Calculated properties

tetragonal PbTiO3 [P4mm] by GW (G0W0 from PBE) -> computed direct band gap 4.433 eV
disodium carbonate [C2/m, #12], under biaxial strain of +1.2% in the (001) plane by DFT-PBE -> maximum distance from Na to its first-shell neighbors 2.757 Å, strain along the (001) plane normal -1.127 %
Al4NP2As [R3m, #160] by GFN1-xTB (tight binding) -> softest optical mode frequency at q = 0 (negative if unstable) 48.87 cm⁻¹
Mn2CoFeGe2 [P-6m2, #187] by MACE-MPA-0 (machine-learned potential) -> softest optical mode frequency at q = 0 (negative if unstable) -78.58 cm⁻¹
Ag3In [P-3m1, #164], under biaxial strain of -1.2% in the (0001) plane by PET-OMat-S (machine-learned potential) -> softest optical mode frequency at q = 0 (negative if unstable) 56.70 cm⁻¹
Ge4ScBi3Te10 [Pm, #6], under biaxial strain of -0.75% in the (001) plane by PET-OMAD-S (machine-learned potential) -> mean atomic volume 30 A^3/atom
Ga2PAs [Pm, #6], under biaxial strain of -1.2% in the (010) plane by SevenNet-l3i5 (machine-learned potential) -> mean atomic volume 22 A^3/atom
YSc3InN5 [I4mm, #107] by DFT-PBEsol -> ΔE_f -1.5 eV atom⁻¹
TaRuN2 [P63/mmc] by PET-OMat-S (machine-learned potential) (remark: without LO-TO splitting) -> ω_max(Γ) 651 cm⁻¹
Nb4Mo6Mn5 [P42/mnm, #136] by DFT-PBE -> mean atomic volume 15 A^3/atom
Au2Cu2In [P3m1, #156] by DFT-PBEsol -> mean atomic volume 16 A^3/atom
NbReSi [P-62m] by WC -> mean atomic volume 15 A^3/atom
Ba2HfZrO6 [P4/mmm, #123], P = 1.5 GPa by PBE0@PBE -> computed direct band gap 6.101 eV
germanium(IV) oxide [R32, #155] by DFT-HSE06 -> computed direct band gap 5.056 eV; vs measured: GeO2 (rutile, P42/mnm): band gap = 4.68 eV (10 K, optical absorption)
PtPdSe4 [P21/c, #14], under biaxial strain of +2% in the (001) plane by rev-vdW-DF2 -> cell length a 5.904 Å, b-axis length 6.042 Å, cell parameter along the c axis 7.241 Å, density 7.938 g/cm³, mean nearest-neighbor separation 2.468 Å, minimum first-shell distance around Se 2.453 Å
BeZnO2 [P3m1] by WC -> computed direct band gap 2.079 eV
Ti3VC2N2 [Cm], -1.2% biaxial strain in the (001) plane by DFT-PBEsol -> mean atomic volume 9 A^3/atom
Pd2GeSi [Pmc21], +3% biaxial strain in the (001) plane by SCAN -> electronic DOS in a window of about ±0.2 eV centered on the Fermi energy 0.264 states/eV per atom
Sc2AlN3 [P-3m1, #164] by GW (G0W0 from PBE) -> computed bandgap energy 1.3 eV
Ti2IrCu [P4/mmm] by WC -> electronic DOS in a window of about ±0.2 eV centered on the Fermi energy 0.911 states/eV per atom, ⟨v_F⟩ 2.108 10⁵ m/s
Ge2SSe [P21/m, #11], -1.6% uniaxial strain parallel to [100] by GW (G0W0 from PBE) -> computed direct band gap 1.391 eV; vs measured: unstrained Ge2SSe (alloy, Pnma): smallest direct gap = 1.38 eV (polarised absorption and photoreflectance)
caesium lead triiodide [Pm-3m, #221] by DFT (LDA) -> reciprocal of the direction-averaged inverse hole effective mass 0.084 m_e, G_Hill 8.35 GPa, E_VRH 22.05 GPa, C11 51.10 GPa, C12 5.20 GPa
TaW2N3 [Cm], on the lattice of TaNb2N3 by DFT-PBEsol -> electronic DOS in a window of about ±0.2 eV centered on the Fermi energy 0.445 states/eV per atom
HfWTe8 [P422] by MACE-MPA-0 (machine-learned potential) -> ΔE_f -0.3 eV atom⁻¹